DFT results

Task: estimate the revPBE+D3(BJ) result for the (110) facet of Mg4ZnO5 (magnesium zinc oxide) (space group I4/mmm, #139) (8.5 Å film).
Answer: VBM depth below vacuum 4.60 eV

Task: estimate the LDA result for a freestanding sheet of hexagonal GeSb2Te4 (2 layers).
Answer: VBM depth below vacuum 3.96 eV

Task: estimate the HSEsol result for a freestanding sheet of In2SeS (space group P-3m1, #164) (3 layers) (remark: doubtful).
Answer: VBM depth below vacuum 6.36 eV

Task: estimate the PBE+D3(BJ) result for the (10-10) surface of wurtzite CdSe (space group P63mc) (3.7 Å film).
Answer: VBM depth below vacuum 5.60 eV
In experiments on CdSe (P63mc), the ionisation energy is 6.6 eV (photoemission threshold).

Q: What does PBE+D3(BJ) give for a freestanding sheet of Sb2SeTe2 (space group R3m, #160) (1 layer) (remark: doubtful)?
A: The VBM depth below vacuum is 4.89 eV.

Q: What does PBEsol give for the (010) monoclinic Cu2SnS3 surface (17.2 Å film)?
A: The VBM depth below vacuum is 4.97 eV.
In the lab, Cu2SnS3 (Cc) shows an ionisation energy of 5.18 eV (powder, photoemission yield spectroscopy).

Task: estimate the WC result for the (10-10) alpha-LiIO3 surface (4.7 Å film).
Answer: VBM depth below vacuum 6.34 eV

Task: estimate the HSE06@PBE result for the (11-20) Al3SbAs2 surface (space group P3m1, #156) (6.3 Å film).
Answer: VBM depth below vacuum 5.50 eV

Q: What does r²SCAN+rVV10 give for a freestanding sheet of CdI2-type HfS2 (2 layers)?
A: The VBM depth below vacuum is 6.66 eV.

Q: What does PBEsol give for the (110) SnSiO4 surface (space group C222_1, #20) (10.2 Å film)?
A: The VBM depth below vacuum is 8.39 eV.

Task: estimate the LDA result for the (10-10) lonsdaleite-type Sn surface (8.0 Å film, hydrogen-capped).
Answer: VBM depth below vacuum 4.55 eV

Q: What does PBEsol give for the (100) surface of stishovite (SiO2) (space group P42/mnm) (6.4 Å film)?
A: The VBM depth below vacuum is 8.69 eV.
Experimentally, SiO2 (amorphous) has an ionisation energy of 9.4 eV.

Q: What does HSE06@PBE give for the (10-10) 2H-AlP surface (16.7 Å film)?
A: The VBM depth below vacuum is 6.15 eV.

Q: What does PBE give for the (11-20) Cd2AsCl surface (space group P3m1, #156) (8.8 Å film)?
A: The VBM depth below vacuum is 5.14 eV.

Q: What does PBE give for the (100) facet of InGa4P5 (indium gallium phosphide) (space group Imm2, #44) (4.0 Å film)?
A: The VBM depth below vacuum is 5.57 eV.

Task: estimate the PBEsol result for the (010) Hg4S2SeTe surface (space group Cm, #8) (10.8 Å film).
Answer: VBM depth below vacuum 5.25 eV